Computed values

[DFT (r2SCAN)] hexagonal Er8Li2H8S9 (P6_3/mmc, No. 194): crystallographic density D_x = 6.98 g/cc, energy above the lowest-energy combination of other phases = 9 meV atom⁻¹
[r²SCAN+rVV10] cubic GaLiGe (F-43m, No. 216): crystallographic density D_x = 4.76 g/cc, energy above the lowest-energy combination of other phases = -83 meV atom⁻¹, cohesive energy E_c = 3.23 eV/atom; vs experimental value: GaLiGe (hexagonal, P63mc): density 4.84 g/cm³ (from lattice constants)
[r²SCAN (on a learned potential's structures, which DFT didn't relax again where its forces were small, with any size correction from that potential's own relaxations)] Ni3Al2Si (Cmcm), ion: H, by: interstitial, directions: 1: lowest energy barrier for long-range migration of interstitial H = 0.57 eV
[DFT (r2SCAN)] Pd7TlH (F-43m): net spin moment = 0.0 μB per atom
[PBEsol] Si: silicon with 1 As and 1 B added, and 3 Si removed, structure 59b9f2: net change in energy since the start = -0.43 eV
[r²SCAN+rVV10] orthorhombic Ni2ThLa (Pmmn, No. 59): atomic volume = 22 Å³ per atom
[the study of a defect (r²SCAN+rVV10, against HSE06's band edges)] VSbO5 (C2/c), interstitial H: formation energy of interstitial H⁺ with the Fermi level at the valence band maximum (H2 gas reference) = -2.81 eV
[r²SCAN+rVV10] Cs2YbCl4 (I4/mmm): net spin moment = 0.0 μB per atom
[DFT (r2SCAN)] tetragonal AlFe2Si3(001) slab (P4/nmm, No. 129) (remark: on (001), nearest to Al): kinetic barrier to dissociation of surface-bound H2 with the r2SCAN meta-GGA = 0.13 eV, transition-state (TS) energy for H2 splitting at the r2SCAN level = -0.14 eV
[DFT (r2SCAN)] La2LuScO6 (R3): incompressibility = 134 GPa
[DFT (PBE)] L21 SnCuRh2: atomic volume = 15 Å³ per atom; vs experimental value: volume 14.51 Å³/atom (diffraction)
[r²SCAN+rVV10] rhombohedral ThOBr2 (R3m, No. 160): atomic volume = 25 Å³ per atom